Calculated properties

crystal; space group; case; method; atomic volume [Å³/atom]; experimental value
Ba2AlBiO6; No. 225; -; SevenNet-0 (machine-learned potential); 14.1; -
RbAlC2O6; No. 148; -; optB86b-vdW; 12.2; -
BaB2PbO6; No. 148; -; HSE06 hybrid DFT; 13.6; -
CaAu2In; Fm-3m; -; rSCAN; 21.4; -
Cd4Se2STe; No. 6; -; r2SCAN meta-GGA; 29.4; -
Mg2ZnO3; No. 71; -; PET-OMat-S (machine-learned potential); 9.8; -
CoSi; Pnma; +2.4% biaxial strain in the (001) plane; MACE-MPA-0 (machine-learned potential); 11.9; -
CuZr2Sb3; No. 115; -; r2SCAN meta-GGA; 22.2; volume 22.51 Å³/atom (diffraction)